Computed values

## Ba2SbSnP (P21/m)
r2SCAN meta-GGA results
remark: doubtful
lattice constant c: 11.10 Å

## La2AgAuIn6 (P4mm), 1 + 1 superlattice
r2SCAN meta-GGA results
remark: doubtful
lattice constant c: 12.00 Å

## HfS2 (P63/mmc)
r2SCAN+D3(BJ) results
remark: doubtful
lattice constant c: 12.40 Å

## MnCo2Ga4 (P4/mmm)
GGA-PBEsol results
remark: doubtful
lattice constant c: 5.734 Å

## 1T-PtSe2 (P-3m1)
r2SCAN+D3(BJ) results
remark: doubtful
lattice constant c: 5.212 Å
experiment: a = 3.728, c = 5.081 Å (1T)